NiW (P4/mmm), on the lattice of NiFe / r²SCAN / density of states within about 0.2 eV of the Fermi level: 0.725 states/eV per atom / mean Fermi velocity: 5.088 10⁵ m/s / largest spin moment on one atom: 0.000 μB
Bi2Se3, freestanding sheet / PET-OMAD-S+D3(BJ) (machine-learned potential) / lowest optical phonon at the zone centre (negative if imaginary): 41.59 cm⁻¹
AgCuAu2Sn2 (Immm), -0.75% uniaxial strain along [001] / PBE / density of states within about 0.2 eV of the Fermi level: 0.345 states/eV per atom
S (P3221) / revPBE+D3(BJ) (remark: doubtful: it relaxed to a cell whose proportions differ from the given one's by over 8%) / bulk modulus: 23 GPa; vs experimental value: S (orthorhombic, Fddd): bulk modulus 7.7 GPa
Sc2In2AlN5 (R3m), +1.2% biaxial strain in the (0001) plane / PBE / computed smallest direct gap: 1.526 eV
ZrSi2C2Sn (P3m1) / rev-vdW-DF2 / density of states within about 0.2 eV of the Fermi level: 0.344 states/eV per atom
zincblende CrSb / PET-OMat-S (machine-learned potential) / energy of formation: 0.61 eV/atom; vs experimental value: CrSb (P63/mmc): formation enthalpy -6 kJ/mol (give or take 0.028, at 298 K, by direct synthesis calorimetry)
cubic PbHfO3 / TPSS / energy of formation: -2.60 eV/atom
Li4MoO4 (I4/m) / PET-OMat-S (machine-learned potential) / bulk modulus: 74 GPa
Y3ScRh4 (Im-3m) / PBE / computed band gap: 0.00 eV
GeScSbSe4 (I-4m2) / PET-OMat-S (machine-learned potential) / volume: 25.5 Å³/atom
IrCu (Cmmm) / r²SCAN / lattice constant a: 2.679 Å / lattice constant b: 4.561 Å / lattice constant c: 4.394 Å / density: 15.82 g/cm³ / mean distance to the nearest neighbour: 2.573 Å